First-principles data

Mo2 Nb1 Si2 Zr1 (Pmn2$_{1}$) was studied in DFT-r2SCAN, where its bulk modulus equals 205 GPa.

Within rev-vdW-DF2, Pt1 S8 Sn3 (P-3m1) is found to have a mean electron effective mass of 0.52 m_e.

Cl1 Co1 O6 Rb1 (P312) was studied in DFT-PBEsol, where its volume equals 13.3 Å³/atom.

Within DFT-PBEsol, L10 NiFe (P4/mmm) is found to have a net magnetic moment of 1.57 μB/atom. Measurements on Fe0.5Ni0.5 (alloy, Fm-3m) find a saturation moment per atom of 1.65 μB (magnetisation).

C$_{34}$H$_{54}$S$_{2}$ (P-1) was studied in rVV10, where its hole mass (harmonic mean over directions) equals 3.230 m_e.

Cu2 Mn1 Pt1 (P4/mmm) (at p = 5 GPa) was studied in DFT-PBEsol, where its change in volume equals -2.555 %.

Ag3 Al3 Co2 (P4/mmm) was studied in HSEsol, where its density of states within about 0.2 eV of the Fermi level equals 0.239 states/eV per atom, its spin polarisation near the Fermi level equals -9.35 % and its largest spin moment on one atom equals 1.553 μB.

MgZn3SeTe3 (Amm2) was studied in MACE-MPA-0 (machine-learned potential), where its volume equals 29.5 Å³/atom.

Cs1 La1 S2 (R-3m) (+1.6% (11-20) biaxial strain) was studied in DFT-r2SCAN, where its lattice constant c equals 24.64 Å, its density equals 4.148 g/cm³, its mean distance to the nearest neighbour equals 3.093 Å, its shortest distance from La to its first shell of neighbours equals 2.928 Å, its longest distance from La to its first shell of neighbours equals 2.957 Å and its strain normal to the (11-20) plane equals -0.962 %. In the lab, unstrained Cs1 La1 S2 (α-NaFeO2 type, R-3m) shows a = 4.306, c = 24.08 Å (X-ray diffraction).

Co2 Ni5 Pd1 Pt1 (P1) was studied in HSEsol (remark: doubtful: the cells may be in different spin or electronic states, so their differences needn't come from the stated change), where its density of states within about 0.4 eV of the Fermi level equals 0.305 states/eV per atom, its spin polarisation near the Fermi level equals -35.34 % and its largest spin moment on one atom equals 2.266 μB.

Al2 C1 N1 Ti4 (P-31m) (at p = 10 GPa) was studied in PET-OMAD-S (machine-learned potential), where its volume equals 12.4 Å³/atom.

Within DFT-r2SCAN, B3 Cr5 (I4/mcm) (at p = 3 GPa) is found to have a density of states within about 0.4 eV of the Fermi level of 0.738 states/eV per atom.